DFT results

Mn4ZnAl (space group Cmmm) by optB88-vdW → DOS near EF (about ±0.2 eV) 0.837 states/eV per atom
Cs₂ThBr₂I₄ (space group C2/m) by DD-r²SCANH+SOC → computed electronic band gap 5.33 eV
GaHI (space group Immm) by PBEsol (remark: without LO-TO splitting) → highest phonon wavenumber at q = 0 (without LO–TO splitting) 4150 cm⁻¹
ScLuTe₃ (space group Cmc2₁) by CAM-B3LYP → computed smallest valence-to-conduction band gap at the same k-point 3.797 eV
SrCa₂Al (space group P4mm) by PET-OMAD-S (machine-learned potential) → volume 35.0 Å³ per atom
NaTbO₂ (space group I4₁/amd) by PBEsol → formation energy from the elements -2.82 eV per atom
ScTe (space group P63/mmc), at 3 GPa by HSE06 (remark: without LO-TO splitting) → highest phonon wavenumber at q = 0 (without LO–TO splitting) 243 cm⁻¹
InGa₃PSb₃ (space group Amm2) by r2SCAN → formation energy from the elements -0.19 eV per atom
Nb₄VCrC₂N₄ (space group Cm), -1.5% (100) biaxial strain by PBEsol → volume 9.8 Å³ per atom
GaBNAs (space group Pmc2₁) by PBEsol → DOS near EF (about ±0.2 eV) 0.064 states/eV per atom, shear modulus (VRH average) 69.22 GPa, E_Hill 178.5 GPa, Voigt-Reuss-Hill Poisson ratio ν_VRH 0.289, longitudinal wave velocity of the polycrystalline aggregate 6.476 km s⁻¹, polycrystalline transverse sound velocity 3.527 km s⁻¹
AuIn₃As₂Te₂ (space group P4̄m2) by HISS → volume 30.2 Å³ per atom
Ga₂TeSe (space group P6̄m2) by LDA (remark: doubtful: the gap is so narrow that the bands may be crossed or inverted) → computed electronic band gap 0.07 eV; vs lab value: GaTe0.5Se0.5 (alloy, monoclinic, C2/m): band gap = 1.8 eV (nanostructure, photoluminescence)
Sr2AlNbO6 (space group Fm-3m) by PBEsol → volume 11.7 Å³ per atom
Ti₂FeB₆ (space group R3̄m) by SCAN → magnetization M 0.44 μ_B/atom
Sc₂HfO (space group P6₃/mmc) by SevenNet-0 (machine-learned potential) (remark: doubtful: it relaxed to a cell whose proportions differ from the given one's by over 8%) → bulk modulus 150 GPa
MgAu₂F₈ (space group C2/m), -4.5% (001) biaxial strain by HSE06+D3(BJ) → computed electronic band gap 4.15 eV